Benchmark for CsAgUS3 (Cmcm)

### Volume
| source | value | notes |
|---|---|---|
| measured | 27.21 Å³/atom | 153 K, diffraction |
| DFT (PBEsol) | 26.29 Å³/atom | calculated |
| PET-OMat-S (machine-learned potential) | 28.38 Å³/atom | calculated |
| r2SCAN+rVV10 | 27.23 Å³/atom | calculated |